formula & space group & theory & V/N [Å3/atom] & lab value \\
\hline
BaMgF4 & Cmc21 & HSE & 14.8 & volume = 14.50 Å³/atom (200 K, diffraction) \\
cubic Tc-Rh-Al compound TcRhAl2 & Fm-3m & r²SCAN & 13.5 & - \\
rhombohedral MgAl2Se2S2 & R-3m & HSE06+D3 & 21.5 & - \\
monoclinic WSiO5 & C2/c & r²SCAN & 12.6 & - \\
tetragonal scandium nickel aluminum silicide Sc2NiAl4Si2 & I4/mmm & r2SCAN+rVV10 & 16.4 & - \\
VMnB3 & Cmcm & r²SCAN & 8.0 & - \\
monoclinic Ge2Se3 & P2_1/c & r2SCAN+rVV10 & 26.4 & - \\
trigonal K16Na16SiO3(TeO3)15 & P3 & r²SCAN & 18.1 & - \\
half-Heusler MgPdSb & F-43m & r2SCAN+rVV10 & 20.6 & - \\
Ag2MgGeO4 & Pc & r²SCAN & 13.8 & - \\
rhombohedral magnesium molybdenum oxide Mg3MoO6 & R3 & vdW-DF-cx & 10.6 & - \\
hexagonal Co-Pt compound Co7Pt & P-6m2 & r²SCAN & 11.4 & - \\